scandium(III) chloride (ScCl$_3$) [#148], (0001) biaxial strain, ε = +4.5%; HSE06+D3(BJ); calculated band gap 5.14 eV
In4YSc3N8 [P3m1], -3% biaxial strain in the (11-20) plane; HSE06 hybrid DFT; calculated band gap 1.73 eV
BAlSbAs [#8]; PBE+D3(BJ); calculated band gap 0.00 eV
Fe3GaBi [R-3m], +1.6% biaxial strain in the (0001) plane; DFT (PBEsol); calculated band gap 0.00 eV
rock-salt lithium chloride; PBE+D3; calculated band gap 6.26 eV; vs experiment: band gap = 9.5 eV (approximate, exciton absorption not clearly separated, optical absorption)
Y$_3$Si$_6$N$_{11}$ [#100]; HSE06@PBE; calculated band gap 4.43 eV
MnBi$_2$Se$_2$Te$_2$, two-dimensional crystal; HSE06 hybrid DFT; calculated band gap 1.37 eV
Li$_6$O$_2$ClBr [#123], (001) biaxial strain, ε = -1%; HSE06@PBE; calculated band gap 6.13 eV
Li2ScBiS4 [C2/m]; HSE06 hybrid DFT; calculated band gap 2.47 eV
Ru$_3$Ir [#44], (100) biaxial strain, ε = +1.6%; DFT-LDA; calculated band gap 0.00 eV
NaSi$_2$ [#213]; HSEsol; calculated band gap 0.00 eV
HfWO$_5$ [#5], ε$_{biax}$ = +3.6% in the (100) plane, all other strains zero; r2SCAN meta-GGA; calculated band gap 2.57 eV
ordered MgS$_{0.5}$Se$_{0.5}$ [#115], +1% strain applied along the [110] axis; WC; calculated band gap 2.67 eV
ordered AlP$_{0.25}$Sb$_{0.75}$ [#115]; HSE06@PBE; calculated band gap 1.40 eV
W$_2$SSe$_2$Te [#156], 9% unlike-species pairs, P3m1 ordering; rev-vdW-DF2 (remark: doubtful: a label or description may not fit the structure that was computed); calculated band gap 0.74 eV
Li$_2$Co$_3$NbO$_8$ [#166]; HSE06 hybrid DFT; calculated band gap 3.60 eV
Li$_3$BiS$_3$ [#161], using the Li$_3$BiSe$_3$ cell parameters; PBE0; calculated band gap 4.04 eV
SrSn$_2$Si$_2$ [#164], +1.5% strain applied along the [0001] axis; DFT (PBE); calculated band gap 0.00 eV
Si2CO6 [C2]; GW (G0W0 from PBE); calculated band gap 9.22 eV
Pt$_3$NiGeSi$_3$ [#6], +2% [100] uniaxial strain, lateral dimensions fixed; DFT (PBEsol); calculated band gap 0.00 eV
Ni$_9$Sn$_2$Sb [#139]; DFT-LDA; calculated band gap 0.00 eV
LiAg$_2$Ga [#225]; DFT (PBEsol); calculated band gap 0.00 eV
Rb2Ni3S4 [Fmmm], -2.25% uniaxial strain along [010], other dimensions held; LAK; calculated band gap 1.18 eV
LaScAl$_2$O$_6$ [#155]; HSE06 hybrid DFT; calculated band gap 5.55 eV
ordered Sn$_{0.25}$Si$_{0.75}$O$_2$ [#65], -2.4% strain applied along the [001] axis; AM05; calculated band gap 3.75 eV
cubic perovskite barium titanium oxide, -1.5% strain applied along the [111] axis; GW (G0W0 from PBE); calculated band gap 3.07 eV; vs experiment: unstrained BaTiO3 (Pm-3m): band gap = 3.41 eV (thermal gap from high-temperature equilibrium conductivity (above 600 C), conductivity minimum vs PO2)
cubic diamond (carbon), shear strain of +1.8% between the [110] and [001] directions; DFT (PBE); calculated band gap 4.11 eV; vs experiment: unstrained C (diamond, Fd-3m): band gap = 5.5 eV (298 K)
CsCuF2 [R-3m]; revPBE; calculated band gap 0.63 eV
MgHf [#166]; r2SCAN meta-GGA; calculated band gap 0.00 eV
stannic oxide (SnO$_2$) [#137], using the ZrO$_2$ cell parameters; DFT (PBE); calculated band gap 0.59 eV; vs experiment: unstrained SnO2 (rutile, P42/mnm): band gap = 3.8 eV (powder, UV-vis-NIR diffuse reflectance)
InPS$_4$ [#82], (001) biaxial strain, ε = -1%; DFT (PBE); calculated band gap 2.35 eV; vs experiment: unstrained InPS4 (I-4): band gap = 3.44 eV
calcium dihydride (CaH$_2$) [#62], using the SrH$_2$ cell parameters; DFT (PBE); calculated band gap 2.88 eV